{"compound": "NaScGe2O6", "space_group": "C2/c", "method": "r2SCAN meta-GGA", "compression modulus [GPa]": 82, "experimental value": "bulk modulus = 79 GPa (single crystal, single-crystal X-ray diffraction in a diamond-anvil cell)"}
{"compound": "SrAlSn3", "space_group": "I4mm", "method": "r2SCAN meta-GGA", "mean imaginary part of the interband dielectric function from 800 to 2500 nm": 14}
{"compound": "Ba2PdGe6", "space_group": "P-3m1", "method": "r2SCAN meta-GGA", "real part of the dielectric function at 633 nm": 1.6, "imaginary part of the dielectric function at 633 nm": 19}
{"compound": "Rb2Ga4O7", "space_group": "P-31m", "method": "r2SCAN meta-GGA", "m* of holes parallel to the (001) plane [m_0]": 4.7, "hole effective mass along the c axis [m_0]": 1.5}
{"compound": "MnSb2H4F16", "space_group": "P-1", "method": "r2SCAN+U+rVV10", "effective mass of holes at 2° to the bc-plane normal [m_0]": 42, "hole effective mass at 2° from the b axis [m_0]": 45}
{"compound": "RbKThCl6", "space_group": "P-31c", "method": "r2SCAN + SOC", "magnitude of the valence-band spin splitting [meV]": 0.00, "α (VB spin splitting) [eV Å]": 0.00, "CB spin splitting [meV]": 0.00, "k-linear conduction-band spin-splitting coefficient [eV Å]": 0.00}
{"compound": "Ru2TiIn", "space_group": "P4/mmm", "method": "r2SCAN meta-GGA", "interband part of Im ε(ω) at a photon energy of 0.5 eV": 33, "interband part of Im ε(ω) at a photon energy of 0.75 eV": 15, "interband part of Im ε(ω) at a photon energy of 1 eV": 12, "interband part of Im ε(ω) at a photon energy of 1.25 eV": 12, "interband part of Im ε(ω) at a photon energy of 1.5 eV": 17, "interband part of Im ε(ω) at a photon energy of 2 eV": 27}
{"compound": "NaCrPuO6", "space_group": "C2/c", "method": "r2SCAN+U", "hull distance [meV/atom]": 45, "crystallographic density D_x [g/cc]": 5.18}